Calculated properties

[r²SCAN] Rh6SnSb (Fm-3m): density of states within about 0.2 eV of the Fermi level = 0.835 states/eV per atom
[r²SCAN+D3(BJ)-ATM] KRhO2 (potassium rhodium oxide) (P-3m1): energy of formation = -1.24 eV per atom
[Stillinger-Weber (force field)] Zn2Cd2S3Se (R3m): lowest optical phonon at the zone centre (negative if imaginary) = 63.05 cm⁻¹
[PET-OMat-S (machine-learned potential)] Mg2YBiO6 (magnesium yttrium bismuth oxide) (R3): shear modulus (Hill average) = 65.49 GPa, Young's modulus (Hill average) = 166.8 GPa, elastic constant C11 = 224.7 GPa, elastic constant C12 = 94.57 GPa, elastic constant C13 = 73.15 GPa, elastic constant C33 = 185.2 GPa
[r²SCAN+D3(BJ)] TiNbSe4 (titanium niobium selenide) (P2/m): lattice constant a = 6.134 Å, lattice constant b = 3.504 Å, lattice constant c = 6.083 Å, density = 5.800 g/cm³, mean distance to the nearest neighbour = 2.559 Å, mean distance from Ti to its 6 nearest neighbours = 2.554 Å
[SevenNet-0+D3(BJ) (machine-learned potential)] Ga4Se3S (P63mc): volume = 24.0 Å³ per atom
[HSE] awaruite (FeNi3), (001) in-plane biaxial strain of +2.4%, no out-of-plane cell relaxation: density of states within about 0.2 eV of the Fermi level = 0.146 states/eV per atom, spin polarisation near the Fermi level = 52.77 %, largest spin moment on one atom = 3.597 μB, energy relative to the unstrained cell = 15.26 meV/atom, mean in-plane stress, positive in tension = 8.562 GPa [lab value: unstrained Fe0.25Ni0.75 (Pm-3m): ordered moment 3.1 μB (single crystal, for Fe, 300 K, atomically ordered, neutron scattering)]
[HSE] In3Al2As5 (indium aluminum arsenide) (R3m), +3% axial strain in the [0001] direction: volume = 26.6 Å³ per atom
[vdW-DF2] potassium acid fluoride (R-3m) (remark: without LO-TO splitting): top optical phonon = 1375 cm⁻¹ [lab value: KHF2 (I4/mcm): highest zone-centre phonon 1450 cm⁻¹ (infrared absorption between 90 and 293 K)]
[vdW-DF-C09] RbOsF6 (rubidium osmium fluoride) (R-3m): volume = 15.7 Å³ per atom
[HSE] Cd4SSe3 (Pm), (001) plane strained biaxially by -0.8% (remark: without LO-TO splitting): top optical phonon = 263 cm⁻¹
[HSE] CuPt2Zn intermetallic (I-4m2): theoretical band gap = 0.00 eV